Calculated properties

Crystal, Symmetry, Case, Method, Remark, Result, observed
PtHg2, P4/mmm, -, r2SCAN+rVV10, -, binding energy per atom relative to free atoms 2.63 eV/atom, -
celestine (strontium sulfate), Pnma, with r2SCAN cell and atomic positions, "r2SCAN with independent particles and HSE06's gap, at 589 nm", -, optical refractive index 1.66; birefringence 0.0204, "refractive index 1.63 (celestite, at 589 nm), size of the birefringence 0.009 (celestite, single crystal, at 589 nm)"
ErPdSb, F-43m, -, optB88-vdW, -, length of lattice vector a 6.550 Å, "a = 6.472 Å (single crystal, single-crystal X-ray diffraction)"
defect chalcopyrite HgIn2Te4, I-4, -, DFT (r2SCAN), -, binding energy per atom relative to free atoms 2.46 eV/atom, -
YAG (Y3Al5O12), Ia-3d, -, B3LYP, -, volume 11.0 Å³/atom, volume 10.83 Å³/atom (diffraction)
B1 barium selenide, -, structure relaxed with r2SCAN+rVV10, PBE0, -, calculated electronic band gap 3.48 eV, band gap 3.7 eV
CsCl-type TmAu, Pm-3m, -, DFT (PBEsol), -, formation energy from the elements -0.91 eV/atom, -
K2S, Fm-3m, -, DFT (PBE), -, calculated minimum direct band gap 2.50 eV, -
sylvanite AgAuTe₄, -, -, "r2SCAN, Reuss's bound, as under hydrostatic pressure", -, compression modulus 29 GPa, "bulk modulus 41.1 GPa (low-pressure monoclinic P2/c, single crystal, 300 K, high-pressure XRD)"
tantalum(V) nitride, Cmcm, -, HSE06+D3, -, ω_max(Γ) with LO-TO splitting 1005 cm⁻¹, -
wurtzite magnesium telluride, -, -, rev-vdW-DF2, -, volume 34.0 Å³/atom, volume 33.00 Å³/atom (diffraction)
lithium zinc tin selenide Li₂ZnSnSe₄, Pc, -, DFT (LDA), -, volume 23.4 Å³/atom, "volume 24.45 Å³/atom (296 K, diffraction)"
NaVSi₂O₆, C2/c, -, optB86b-vdW, -, length of lattice vector a 9.740 Å; b-axis lattice constant 8.731 Å; c 5.265 Å; β 106.68 deg, "a = 9.634, b = 8.741, c = 5.296 Å (on the paper's own axes)"
C15 GdFe₂, Fd-3m, -, revPBE, -, formation energy from the elements -0.07 eV/atom, "formation enthalpy -35 kJ/mol (at 298 K, by solution calorimetry)"
c-hafnium(IV) nitride, -, -, HSE06+D3, -, length of lattice vector a 6.625 Å, a = 6.701 Å (powder X-ray diffraction)
CaZn₂ intermetallic, Imma, -, B3LYP, -, compression modulus 39 GPa, -
dicalcium nitride, R-3m, -, DFT (r2SCAN), -, length of lattice vector a 3.589 Å; c 19.301 Å, "a = 3.624, c = 19.1 Å (powder diffraction)"
CaGeO3 perovskite, Pnma, -, DFT (r2SCAN), -, rigidity modulus μ of the isotropic aggregate 116 GPa; E_iso 292 GPa; effective isotropic Poisson ratio 0.255; elastic modulus C11 341 GPa; elastic modulus C12 127 GPa; elastic modulus C13 113 GPa, "shear modulus 109 GPa (perovskite, isotropic aggregate value)"
monoclinic zinc diarsenide, -, -, r2SCAN+D3, -, length of lattice vector a 9.223 Å; b-axis lattice constant 7.638 Å; c 7.965 Å; β 102.47 deg, "a = 9.287, b = 7.691, c = 8.01 Å (X-ray diffraction, on the paper's own axes)"
CsPbI₂Br, Pnma, -, r2SCAN+D3, -, formation energy from the elements -1.28 eV/atom, -
yellow indium(I) chloride, -, -, HSEsol, -, volume 28.1 Å³/atom, volume 29.56 Å³/atom (diffraction)
alpha-Sr3(PO4)2, R-3m, -, RPBE, -, elastic modulus C33 123 GPa; elastic modulus C44 22.6 GPa; elastic modulus C66 27.0 GPa, -
iron oxychloride, Pmmn, -, r2SCAN+D4, -, compression modulus 41 GPa, "bulk modulus 45 GPa (FeOCl type, 6 K, XRD equation of state)"
Pb₂(VO)₃(SeO₃)₅, Pnma, -, revPBE, it relaxed far from the starting structure, length of lattice vector a 18.393 Å; b-axis lattice constant 11.018 Å; c 9.293 Å, "a = 17.013, b = 10.71, c = 9.059 Å (293 K, diffraction, on the paper's own axes)"
α-germanium selenide, -, -, r2SCAN0, "of the electrons alone, at long wavelengths", optical refractive index 3.11; birefringence 0.336, refractive index 4.25 (at 589 nm)
Mn2ZnAs2, P-3m1, -, DFT (r2SCAN), -, binding energy per atom relative to free atoms 3.04 eV/atom, -
perovskite potassium magnesium fluoride, Pm-3m, -, hybrid DFT (HSE06), -, compression modulus 73 GPa, "bulk modulus 71.2 GPa (cubic perovskite, high-pressure synchrotron powder x-ray diffraction)"
YAB (YAB), R32, -, B3LYP, -, calculated electronic band gap 7.62 eV, optical gap 7.5 eV (ultraviolet transmission cutoff)
cesium mercury sulfide Cs₂Hg₃S₄, Ibam, structure relaxed with r2SCAN+rVV10, G0W0 from r2SCAN, -, calculated minimum direct band gap 3.34 eV, "optical gap 2.8 eV (roughly, at an unstated temperature)"
Bi₁₂GeO₂₀, I23, -, DFT (LDA), -, calculated minimum direct band gap 2.69 eV, -
FeSi-type osmium monosilicide, -, with r2SCAN cell and atomic positions, G0W0 from PBE, -, calculated electronic band gap 0.68 eV, band gap 0.34 eV (cubic)
Be3Al2Si6O18, P6/mcc, -, "PBEsol, at 300 K with vibrations, on the crystal relaxed again in that", -, volume 11.9 Å³/atom, volume 11.63 Å³/atom (diffraction)